cuprite (red copper oxide), (001) plane strained biaxially by -1.5%
functional: DFT-PBEsol
strain energy per atom: 0.837 meV/atom
direction-averaged in-plane stress σip (positive for tension): -0.644 GPa

TiSnS₂Se₂, two-dimensional crystal, under an in-plane biaxial strain of +1%
functional: DFT (LDA)
mean nearest-neighbor separation: 2.486 Å
thickness between the outermost atoms: 3.133 Å
minimum distance from Se to its nearest neighbors: 2.547 Å
longest Se–neighbour distance in the first coordination sphere: 2.718 Å

half-Heusler ErNiSb (F-43m), -1.5% biaxial strain in the (001) plane
functional: MACE-MPA-0 (machine-learned potential)
average volume per atom: 20.7 Å^3/atom
measured: unstrained ErNiSb (F-43m): volume 20.55 Å³/atom (diffraction)

iron monoxide (Fm3̄m, #225), +4.5% uniaxial deformation along [111]
functional: DFT-PBEsol
magnetization M: 2.00 μB per atom

sulvanite Cu3NbS4 (P-43m), +1% uniaxial strain along [001]
functional: DFT (LDA)
me*: 1.19 m0

GaAl2PAs2 (P3m1), at 2 GPa
functional: DFT-PBEsol
volume change: -2.460 %

Hf₂ZrGeO₈ (P2, #3), constrained to the Hf₂TiGeO₈ lattice
functional: DFT-PBEsol
remark: doubtful
directional harmonic mean hole mass ⟨1/mh*⟩⁻¹: 3.513 m0

α-germanium(II) telluride, +1.5% uniaxial deformation along [112̄0]
functional: SCAN
strain energy per atom: 1.418 meV/atom
axial stress under uniaxial loading (tensile positive): 1.155 GPa